Task: estimate the PBEsol0 result for Al3GaP3As [Amm2] (remark: doubtful: it includes the strain energy of another functional's geometry).
Answer: formation energy referenced to the Amm2 phases of Ga4P3As and Al4P3As -1.655 meV/atom

Task: estimate the PET-OMat-S+D3(BJ) (machine-learned potential) result for zirconium chloride (ZrCl4) [P2/c, no. 13].
Answer: cell volume per atom 28 Å^3/atom
In experiments on ZrCl4 (P2/c), the volume is 27.82 Å³/atom (diffraction).

Task: estimate the DFT (PBEsol) result for Cu2NiCo (100) [I-4m2, no. 119] (7.1 Å thick).
Answer: average nearest-neighbor distance ⟨d_NN⟩ 2.411 Å, vertical distance between the film's topmost and bottommost nuclei 5.363 Å and closest atom–atom distance 2.385 Å

Q: What does DFT (PBE) give for the (110) surface of zinc-blende AlP [F-43m] (5.8 Å film)?
A: The electron affinity χ is 5.2 eV.